Calculated properties

r²SCAN+rVV10 run on LiH3Se2 in C2/m finished: ΔH_f = -0.34 eV per atom
HSE06 run on PbCs2F6 in P-3m1 finished: ΔH_f = -2.50 eV per atom
r²SCAN+rVV10 run on BiSrLi in Pnma finished: lowest optical phonon frequency at Γ = 51 1/cm, highest optical phonon frequency for q → 0 including the nonanalytic term = 332 1/cm, average polar-mode frequency ⟨ω⟩ = 101 1/cm
HSE06 run on KNa2Bi in Pnma finished: theoretical bandgap energy = 0.32 eV
r²SCAN+U run on rhombohedral lanthanum ferrite in R-3c finished: V/N = 12.2 Å³ per atom; vs experiment: LaFeO3 (Pnma): volume 12.10 Å³/atom (50 K, diffraction)
r2SCAN run on NbCd3 in Pm-3m finished: theoretical bandgap energy = 0.00 eV
r2SCAN run on TiMgSr3N4 in Pnna finished: theoretical Kane energy at the minimum direct band gap = 0.01 eV
r2SCAN run on post-perovskite IrNaO3 finished: width of the transparency window above the lowest plasmon = 0.36 eV, spectral width of the hyperbolic region = 1.44 eV, CIELAB chroma = 16, L* colour parameter = 55, a* (redness/greenness) = -14, color coordinate b* = -7
r2SCAN run on NiFeSb4 in P2/m finished: largest atomic magnetic moment = 1.47 Bohr magnetons, net magnetization = 0.00 T, abs(P(E_F)) = 0.0 %, lowest energy among non-FM spin configurations, referenced to FM = -14 meV per magnetic atom
rev-vdW-DF2 run on LuAsOI in P-3m1 finished: V/N = 23.4 Å³ per atom
HSE06 run on RbBaOF in P4/mmm finished: theoretical E_g^dir = 3.96 eV
HSE06 run on BiMgO(BO3) in Pnma finished: ε_inf = 4.05, lowest optical phonon frequency at Γ = 53 1/cm, highest optical phonon frequency for q → 0 including the nonanalytic term = 1395 1/cm
r2SCAN run on BePtOs2 in P4mm finished: V/N = 12.8 Å³ per atom
r2SCAN run on W4YNa5O16 in I4_1/a finished: ρ_calc = 5.55 g/cc, energy above the convex hull of competing phases = 23 meV/atom, atomization energy per atom = 5.84 eV per atom
r2SCAN run on Li4BaCd in P-3m1 finished: V/N = 28.9 Å³ per atom
isotropic Eliashberg theory in PBEsol run on ordered Sr0.5Ca0.5Hg2 in P6/mmm finished: superconducting transition temperature from isotropic Eliashberg theory = 0.4 K
r²SCAN+rVV10 run on AuCs2N3 in P4/mmm finished: V/N = 27.0 Å³ per atom
PBE run on B2 PdZr in Pm-3m finished: ρ_calc = 8.71 g/cc, energy above the convex hull of competing phases = 70 meV/atom, atomization energy per atom = 5.54 eV per atom, Fermi-level density of states = 1.20 per eV per atom
r²SCAN+rVV10 run on MgAl2S4 (magnesium thioaluminate) in P6_3mc finished: magnetic moment = 0.00 Bohr magnetons per atom
r2SCAN run on Pt2Li3Sb2 in P-4m2 finished: V/N = 17.2 Å³ per atom
r2SCAN run on CaZnS4C4N4 in P-1 finished: ε_inf = 3.16, lowest optical phonon frequency at Γ = -13 1/cm, highest optical phonon frequency for q → 0 including the nonanalytic term = 2208 1/cm
r2SCAN run on ThBe2Se4 in Cccm finished: ρ_calc = 6.17 g/cc, energy above the convex hull of competing phases = 101 meV/atom, atomization energy per atom = 4.68 eV per atom
rev-vdW-DF2 run on SnClF (tin(II) chloride fluoride) in P2_1/m finished: V/N = 23.5 Å³ per atom; vs experiment: SnClF (Pnma): volume 22.59 Å³/atom (diffraction)
r2SCAN run on Si2O9P2 in C2/m finished: ε_inf = 2.22, min. optical phonon freq. = 40 1/cm, highest optical phonon frequency for q → 0 including the nonanalytic term = 1303 1/cm, inverse effective dielectric constant (1/ε_∞ − 1/ε_0) = 0.255
r2SCAN run on inverse perovskite InSc3N finished: intraband plasma energy at the r2SCAN level = 2.97 eV, r2SCAN resistivity of a square wire of width 8 nm at 300 K = 49.3 μΩ cm, Ziman resistivity ρ_e-ph at T = 77 K (r²SCAN) = 1.61 μΩ cm, temperature coefficient of the phonon-limited resistivity at 300 K in r2SCAN = 0.42 % per K, electron momentum relaxation time at 300 K (Drude model) = 25.8 fs, resistivity anisotropy ρ_max/ρ_min (r2SCAN) = 1
the Bethe-Salpeter equation (on r²SCAN's bands) run on TlF (thallium fluoride) in Cmcm finished: Bethe-Salpeter binding energy E_b of the first singlet exciton = 0.423 eV, ΔE_ST = 125.6 meV
HSE06 run on BeHg2BiF7 in P-1 finished: V/N = 16.5 Å³ per atom
r²SCAN+rVV10 run on BiCsSe2 in P2_1/c finished: ρ_calc = 5.69 g/cc, energy above the convex hull of competing phases = 40 meV/atom, atomization energy per atom = 3.07 eV per atom
PET-OMAD, quasi-harmonic to first order, on a structure that the potential relaxed and DFT didn't run on cubic antiperovskite SnSr3O finished: direction-averaged linear CTE at 300 K (MLIP) = 19.2 ×10⁻⁶ K⁻¹, mean Grüneisen constant at 300 K using a machine-learned force field = 1.73, thermal pressure coefficient αK_T at 300 K (MLIP) = 2.58 MPa/K, MLIP-predicted coefficient of thermal expansion α_a at 300 K = 19.2 ×10⁻⁶ K⁻¹, coefficient of thermal expansion in the b direction at 300 K calculated with a machine learning interatomic potential = 19.2 ×10⁻⁶ K⁻¹, thermal expansion coefficient along the c axis at 300 K from a machine-learned potential = 19.2 ×10⁻⁶ K⁻¹
r2SCAN run on LaSbO2Se in I4mm finished: max. k_t² = 16.9 %, largest e_33 over all crystal orientations = 2.83 C/m², hydrostatic piezoelectric coefficient d_h = 9.7 pC/N
r2SCAN run on TaUFrO6 in P4_1, no spin finished: ρ_calc = 7.70 g/cc
r2SCAN run on FeGeSe2 in Pmn2_1 finished: electron effective mass = 3.20 m_0